First-principles data

In experiments on SrS (Fm-3m), the smallest direct gap is 4.83 eV (NaCl type, single crystal, 2 K, direct gap at X point). With HSE06@PBE, we obtain for B1 strontium sulfide a theoretical lowest direct band-gap energy E_dir of 4.063 eV.
With DFT (r2SCAN), we obtain for ZnSiN2 (zinc silicon nitride) in R3m a theoretical lowest direct band-gap energy E_dir of 1.006 eV.
Calculations on HgGaAlO4 in R3m with DFT (PBEsol) yield a theoretical lowest direct band-gap energy E_dir of 0.496 eV.
With DFT (PBE), we obtain for scandium aluminum phosphide (ScAlP2) in P3m1 a theoretical lowest direct band-gap energy E_dir of 1.792 eV.
Calculations on SnGeO4 in Pmn21 (+4.5% uniaxial strain along [100]) with r2SCANh yield a theoretical lowest direct band-gap energy E_dir of 2.272 eV.
Calculations on SnCdCs2Br2Cl4 in I4/mmm with HSE06@PBE yield a theoretical lowest direct band-gap energy E_dir of 3.122 eV.
Calculations on ScAlN2 in P4/mmm (+4.5% shear strain between [100] and [001]) with DFT (PBEsol) yield a theoretical lowest direct band-gap energy E_dir of 0.441 eV.
Calculations on gallium aluminum indium nitride (Ga3AlIn2N6) in P31m with HSE06@PBE yield a theoretical lowest direct band-gap energy E_dir of 2.395 eV.
In experiments on MoO3 (orthorhombic alpha-MoO3, Pnma), the smallest direct gap is 3.2 eV (nanostructure, diffuse reflectance spectroscopy). Calculations on MoO3-II in P21/m (-0.5% uniaxial strain along [010]) with rev-vdW-DF2 yield a theoretical lowest direct band-gap energy E_dir of 2.668 eV.
With DFT (r2SCAN), we obtain for HfMg4SiO8 in C2/m (under 12 GPa pressure) a theoretical lowest direct band-gap energy E_dir of 4.319 eV.
Calculations on Al3PAs2 in P3m1 (-2.4% equibiaxial strain in (0001)) with DFT (PBE) yield a theoretical lowest direct band-gap energy E_dir of 2.289 eV.
Calculations on a sheet of ZrNBr with HSE06@PBE yield a theoretical lowest direct band-gap energy E_dir of 3.284 eV.